Simulation summary

r2SCAN+rVV10 predicts that rhombohedral Sc3GaO6 (No. 148) has a heat of formation of -3.46 eV/atom.

DFT-r2SCAN predicts that trigonal PdSb2O6 (No. 162) has a heat of formation of -1.22 eV/atom.

DFT-PBEsol predicts that C49 TiSi2 has a heat of formation of -0.67 eV/atom. Measurements on TiSi2 (Fddd) find a formation enthalpy of -160 kJ/mol (mass spectrometry).

DFT-r2SCAN gives trigonal V2C (No. 164) a heat of formation of -0.56 eV/atom. Experimentally, V2C (phase not stated) has a formation enthalpy of -0.504 eV/atom (298 K).

DFT-r2SCAN predicts that orthorhombic Ti3MoIr (No. 63) has a heat of formation of -0.56 eV/atom.

DFT-r2SCAN gives orthorhombic Rh5Si3 (No. 55) a heat of formation of -0.77 eV/atom.

DFT-r2SCAN gives Sr5Nb8O24 (Pm-3m) a heat of formation of -3.10 eV/atom.

r2SCAN+rVV10 gives monoclinic Bi2MoO6 (No. 12) a heat of formation of -1.78 eV/atom.

DFT-r2SCAN predicts that Heusler Ru2MnGe has a heat of formation of -0.35 eV/atom.

DFT-r2SCAN predicts that NaBa3VO6 (R-3c) has a heat of formation of -2.75 eV/atom.

r2SCANh predicts that triclinic In5SnSb3Te (No. 1) has a heat of formation of -0.27 eV/atom.

r2SCAN+U predicts that ScV2O6 (Cm) has a heat of formation of -2.81 eV/atom.

DFT-r2SCAN predicts that tetragonal CaTi2Rh3 (No. 123) has a heat of formation of -0.74 eV/atom.

DFT-r2SCAN gives Zn6Ti36CN23 (Cm) (no spin) a heat of formation of -1.50 eV/atom.

DFT-r2SCAN gives orthorhombic Ag6HgIn (No. 38) a heat of formation of -0.02 eV/atom.

DFT-r2SCAN gives trigonal TiNb3Sn2C2 (No. 156) a heat of formation of -0.56 eV/atom.

r2SCAN+rVV10 predicts that tetragonal Ag16ZnGa8Al7Te32 (No. 82) has a heat of formation of -0.34 eV/atom.

DFT-r2SCAN gives monoclinic Y4BeBr5 (No. 12) a heat of formation of -1.49 eV/atom.

DFT-r2SCAN predicts that trigonal Sc2Rh3Zn (No. 164) has a heat of formation of -0.94 eV/atom.

DFT-PBEsol gives trigonal TiCr3Ge2C2 (No. 156) a heat of formation of -0.35 eV/atom.

DFT-r2SCAN gives triclinic Hf27Zr26MoN54 (No. 2) a heat of formation of -1.89 eV/atom.

DFT-r2SCAN predicts that hexagonal AcSn5 (No. 191) has a heat of formation of -0.26 eV/atom.

DFT-r2SCAN predicts that La2Zn2O5 (C2/c) has a heat of formation of -2.69 eV/atom.

r2SCAN+rVV10 predicts that Sc3SnC (Pm-3m) has a heat of formation of -0.93 eV/atom.

DFT-r2SCAN gives orthorhombic Gd3Tl5 (No. 63) a heat of formation of -0.40 eV/atom.

DFT-HSE06 gives rhombohedral Mg4HgS5 (No. 160) a heat of formation of -1.30 eV/atom.

r2SCAN+rVV10 gives monoclinic HfTi4N4 (No. 12) a heat of formation of -1.83 eV/atom.

DFT-r2SCAN gives rhombohedral Sc2N (No. 166) a heat of formation of -1.42 eV/atom.

r2SCANh predicts that monoclinic CaVSi2O6 (No. 15) has a heat of formation of -3.10 eV/atom.

DFT-r2SCAN gives orthorhombic La16CoNi11Rh4 (No. 42) (spin-paired calculation) a heat of formation of -0.37 eV/atom.

r2SCAN+rVV10 gives D022-ScAl3 a heat of formation of -0.38 eV/atom. As measured, ScAl3 (L12 ordered cubic, Pm-3m) has a formation enthalpy of -174 kJ/mol (300 K).

optB86b-vdW gives Pt17GeO36 (P-3m1) a heat of formation of -0.64 eV/atom.